Q: What does PET-MAD-S 1.6 (machine-learned potential) give for HfZr3Si2Ge2 (space group Pm)?
A: The lowest optical-branch frequency at the BZ center (negative for an imaginary mode) is 105.5 cm^-1.

Q: What does PBEsol+DMFT give for Zr3TiC2Ge2 (space group P3m1)?
A: The maximum long-time d-shell magnetic moment in the paramagnetic phase is 0.066 μB, the largest instantaneous d-shell moment m_inst is 1.548 μB and the quasiparticle mass enhancement is 1.029.

Task: estimate the LDA result for IBr3 (space group P-1) (at 1 GPa).
Answer: harmonic mean of the directional hole effective masses 1.727 m₀

Q: What does HSE06 give for TiNiPtAl (space group F-43m)?
A: The volume is 13.9 Å^3/atom.

Q: What does HSE06 give for Mg6GeO8 (space group Fm-3m) ((001) biaxial strain, ε = +1.6%)?
A: The computed electronic band gap is 6.05 eV.

Q: What does PBEsol give for Fe6Co3PdNi2 (space group P4/mmm) (remark: without LO-TO splitting)?
A: The maximum zone-center phonon frequency (no LO-TO splitting) is 268 cm^-1.

Task: estimate the PBEsol result for wurtzite ZnTe (space group P63mc).
Answer: harmonic mean of the directional hole effective masses 0.225 m₀, Voigt–Reuss–Hill shear modulus 23.71 GPa, E_VRH 61.52 GPa, elastic modulus C11 84.76 GPa and elastic modulus C12 37.87 GPa
In experiments on ZnTe (F-43m), the shear modulus is 23.4 GPa and the Young's modulus is 61.1 GPa. In experiments on ZnTe (phase not stated), the hole mass is 0.6 m_e (weighted average).

Q: What does OFR2 give for NbW7 (space group P4/mmm) (8 GPa)?
A: The D(E) averaged from about 0.2 eV below to about 0.2 eV above E_F is 0.364 states/eV per atom.

Task: estimate the LDA result for Ba2Mg2Sb2O (space group I4/mmm).
Answer: computed electronic band gap 0.00 eV

Task: estimate the PBEsol result for P2S3 (space group Pnma).
Answer: computed electronic band gap 0.67 eV

Q: What does LDA give for Zr3TiPt4Pd8 (space group I4/mmm) (remark: doubtful: it includes the strain energy of another functional's geometry)?
A: The formation enthalpy is -0.90 eV atom⁻¹.

Q: What does SevenNet-l3i5 (machine-learned potential) give for Li2AuSb (space group F-43m) (uniaxial strain ∥ [110]: -0.75%)?
A: The volume is 18.1 Å^3/atom.
When unstrained Li2AuSb (F-43m) is measured, the volume is 16.71 Å³/atom (diffraction).